Calculations on IrZn$_{7}$ [Fm$\bar{3}$m] with PBEsol yield a bulk modulus B$_{0}$ of 134 GPa. Calculations on C$_{10}$H$_{8}$N$_{6}$ [P2$_{1}$] (P = 1 GPa) with rVV10 (remark: doubtful: two programs disagree under rVV10) yield a hole eff. mass (directional harmonic avg.) of 7.388 m0. Calculations on MgY$_{2}$S$_{3}$ [P$\bar{3}$m1] with HSE06 yield a near-Fermi-level density of states (DOS, window half-width ≈ 0.2 eV) of 0.230 states/eV per atom. Calculations on Fe$_{5}$RuPd$_{4}$ [Cmmm] (-2% biaxial strain parallel to (100)) with PBEsol+DMFT yield a maximum long-time d-shell magnetic moment in the paramagnetic phase of 2.644 μ_B and a largest instantaneous d-electron local moment of 2.831 μ_B. Calculations on ZrNbSi$_{2}$Bi$_{2}$ [P4mm] with SCAN (remark: doubtful) yield a near-Fermi-level density of states (DOS, window half-width ≈ 0.2 eV) of 0.305 states/eV per atom. Calculations on AlAsSSe$_{3}$ [P1] (under uniaxial strain of -0.8% in the [010] direction) with PBEsol yield a calculated smallest valence-to-conduction band gap at the same k-point of 0.969 eV. With PBEsol, we obtain for CaLa$_{2}$RhO$_{6}$ [R$\bar{3}$] (remark: doubtful: the average over energy may be far from the value at the Fermi level itself, and can even change the other way) a near-Fermi-level density of states (DOS, window half-width ≈ 0.2 eV) of 0.534 states/eV per atom. With r²SCAN, we obtain for V$_{3}$Mn$_{4}$Si [R$\bar{3}$m] (under uniaxial strain of +2% in the [1$\bar{1}$00] direction) (remark: doubtful) a magnetic moment of 0.13 μ_B/atom. Calculations on MoRuCo [P6$_{3}$/mmc] (under uniaxial strain of +2.25% in the [1$\bar{1}$00] direction) with r²SCAN yield a near-Fermi-level density of states (DOS, window half-width ≈ 0.2 eV) of 0.600 states/eV per atom, an energy difference ΔE with respect to the unstrained lattice of 7.835 meV per atom and a σ (uniaxial, tension positive) of 8.671 GPa. In experiments on unstrained SnSe (orthorhombic layered, Pnma), the smallest direct gap is 1.06 eV (single crystal, 300 K, spectroscopic ellipsometry). Calculations on α-stannous selenide (+3.6% shear, axes [100] and [010]) with DD-RSH-CAM yield a calculated smallest valence-to-conduction band gap at the same k-point of 1.228 eV and a median energy of optical transitions of 3.217 eV. Calculations on Ag$_{3}$Sn$_{5}$ [Pmmm] with r²SCAN yield a formation enthalpy of 0.19 eV atom⁻¹. With PBEsol, we obtain for PdSiTe [Pca2$_{1}$] (+3% biaxial strain parallel to (100)) an energy difference ΔE with respect to the unstrained lattice of 21.93 meV per atom and an average of the two in-plane principal stresses (tension taken as positive) of 5.498 GPa. With HSE06, we obtain for CsMoSO$_{6}$ [P312] a calculated band gap of 1.81 eV. Calculations on ordered Mg$_{0.5}$Zn$_{0.5}$Sc$_{2}$Ag [R$\bar{3}$m] with HSE06 yield a bulk modulus B$_{0}$ of 73 GPa. Calculations on ordered Si$_{0.5}$Ge$_{0.375}$Sn$_{0.125}$ [Cmm2] with r²SCAN (remark: doubtful) yield an extinction coefficient at 589 nm of 0.744. With r²SCAN, we obtain for InGaAl2N3P [Cm] an a-axis length of 6.727 angstrom, a length of lattice vector b of 6.897 angstrom, a cell length c of 4.809 angstrom, a volumetric mass density of 4.637 g/cm3 and a mean nearest-neighbour distance of 2.012 angstrom. Calculations on La$_{4}$AuAg$_{2}$In [R$\bar{3}$m] with HSE06 (remark: doubtful: it includes the strain energy of another functional's geometry) yield a formation enthalpy of -0.52 eV atom⁻¹. With SevenNet-0 (machine-learned potential), we obtain for rocksalt neptunium monosulfide (+0.8% biaxial strain parallel to (001)) a minimum optical phonon frequency ω$_{min}$ at the Γ point (imaginary modes negative) of 197.2 1/cm. Calculations on Ti$_{2}$SnPtS$_{8}$ [P3m1] (-2.4% biaxial strain parallel to (0001)) with MN15 yield a calculated band gap of 2.36 eV. With LDA, we obtain for ordered Mg$_{0.75}$Cd$_{0.25}$F$_{2}$ [Cmmm] (+1.5% biaxial strain parallel to (100)) an electron effective mass m* of 0.54 m0. With r²SCAN, we obtain for IrSi2 [Fm-3m] a volumetric mass density of 8.997 g/cm3, a mean nearest-neighbour distance of 2.460 angstrom, an a-axis length of 5.681 angstrom and a mean bond length between the Ir site and its 8 nearest neighbours of 2.460 angstrom. With HSE06, we obtain for beta-ZrSi [Cmcm] (+0.75% uniaxial strain along [100]) a near-Fermi-level density of states (DOS, window half-width ≈ 0.2 eV) of 0.220 states/eV per atom, an average Fermi velocity of 5.606 10⁵ m/s, an energy difference ΔE with respect to the unstrained lattice of 0.520 meV per atom and a σ (uniaxial, tension positive) of 1.304 GPa. Calculations on O3-lithium nickel dioxide with r²SCAN yield a near-Fermi-level density of states (DOS, window half-width ≈ 0.2 eV) of 0.527 states/eV per atom, an average Fermi velocity of 1.808 10⁵ m/s, a degree of spin polarisation around E$_{F}$ of 100 % and a largest atomic spin magnetic moment of 0.943 μ_B. With PBEsol, we obtain for Sr$_{2}$Au$_{2}$CoO$_{2}$Se$_{2}$ [I4/mmm] a near-Fermi-level density of states (DOS, window half-width ≈ 0.2 eV) of 0.450 states/eV per atom, a degree of spin polarisation around E$_{F}$ of -82.60 % and a largest atomic spin magnetic moment of 2.039 μ_B. Calculations on MgCd$_{2}$Te$_{3}$ [Cc] (under uniaxial strain of +1% in the [010] direction) with HSE06 yield an electron effective mass m* of 0.14 m0. With PBEsol, we obtain for CsYHgSe$_{3}$ [Cmcm] (under uniaxial strain of +0.75% in the [010] direction) a hole eff. mass (directional harmonic avg.) of 0.395 m0, an energy difference ΔE with respect to the unstrained lattice of 0.129 meV per atom and a σ (uniaxial, tension positive) of 0.212 GPa. Calculations on FeCoIn [I4mm] with PBEsol yield an isotropic Poisson ratio (VRH) of 0.318, a polycrystalline P-wave velocity of 4.923 km s⁻¹, a v$_{t}$ (polycrystal) of 2.546 km s⁻¹ and an elastic-constant Debye temperature T$_{D}$ of 353.8 K. With PBEsol, we obtain for Hf$_{2}$Ti$_{2}$Cr$_{3}$N$_{7}$ [R3m] (P = 6 GPa) a near-Fermi-level density of states (DOS, window half-width ≈ 0.4 eV) of 0.330 states/eV per atom, a degree of spin polarisation around E$_{F}$ of -19.14 % and a largest atomic spin magnetic moment of 2.127 μ_B. As measured, C15H10O2 (P-1) has a = 3.89, b = 9.384, c = 14.852 Å (single crystal, 296 K, single-crystal X-ray diffraction, on the paper's own axes). With r²SCAN+D3(BJ), we obtain for C$_{15}$H$_{10}$O$_{2}$ [P$\bar{1}$] (P = 2 GPa) an a-axis length of 3.548 angstrom, a length of lattice vector b of 9.069 angstrom, a cell length c of 14.42 angstrom, a volumetric mass density of 1.646 g/cm3, a mean nearest-neighbour distance of 1.147 angstrom and a distance from O to its farthest first-shell neighbor of 1.235 angstrom. In experiments on ScAu (Pm-3m), the volume is 19.14 Å³/atom (diffraction). With PBEsol, we obtain for B2 ScAu a mean atomic volume of 18.9 Å^3/atom. With PET-OMat-S+D3(BJ) (machine-learned potential), we obtain for ordered CuInS$_{0.5}$Se$_{1.5}$ [P1] a minimum optical phonon frequency ω$_{min}$ at the Γ point (imaginary modes negative) of 35.78 1/cm. Calculations on Sr5CaO6 [C2/m] (-2% biaxial strain in the (010) plane) with PBEsol yield an energy difference ΔE with respect to the unstrained lattice of 8.704 meV per atom and an average of the two in-plane principal stresses (tension taken as positive) of -4.197 GPa.